First-principles data

ordered TaW0.25Mo0.75 [#12]; GGA-PBEsol; atomic volume 16.3 Å³/atom
Hf2RuPdP2 (hafnium ruthenium palladium phosphide) [#8]; HSE; atomic volume 17.4 Å³/atom
tetragonal RuSrO3 [#140]; PET-OMat-S (machine-learned potential); atomic volume 12.4 Å³/atom [measured: RuSrO3 (Pnma): volume = 12.08 Å³/atom (diffraction)]
Fe10Si [C2/m], no spin; GGA-PBEsol (remark: doubtful: the cells may differ in a second way, such as a distortion that only some of them made, so their differences needn't come from the stated change); atomic volume 10.2 Å³/atom
MgPbSn2Te4 [Imma], Imma order with 46% unlike pairs; r²SCAN; atomic volume 31.7 Å³/atom
Al3Cu2CoTaScLi [#6], -0.8% biaxial strain in the (001) plane; GGA-PBEsol; atomic volume 14.7 Å³/atom
PbPtO3 (lead platinum oxide) [#63]; GGA-PBEsol; atomic volume 12.9 Å³/atom
C13H6F4O4Se [#19]; r²SCAN+D3(BJ); atomic volume 10.8 Å³/atom
NaBa2O6I [Fm-3m]; DFT-LDA; atomic volume 14.0 Å³/atom
Ta2Nb2SiP7 [P1]; PET-OMat-S (machine-learned potential); atomic volume 16.3 Å³/atom
intermetallic Ti3Nb3Pt2 [#155]; PET-OMat-S (machine-learned potential); atomic volume 16.8 Å³/atom
intermetallic BaSrMg2Ag2 [#42]; PET-MAD-S 1.6 (machine-learned potential); atomic volume 29.9 Å³/atom
Mo3S5Se [#146]; r²SCAN+rVV10; atomic volume 19.1 Å³/atom
SiCl3At [#31]; HSE06+D3; atomic volume 38.2 Å³/atom
Na2GeMoN4 [#82]; HSE; atomic volume 14.2 Å³/atom
BiCsSe2 [R-3m]; HISS; atomic volume 33.7 Å³/atom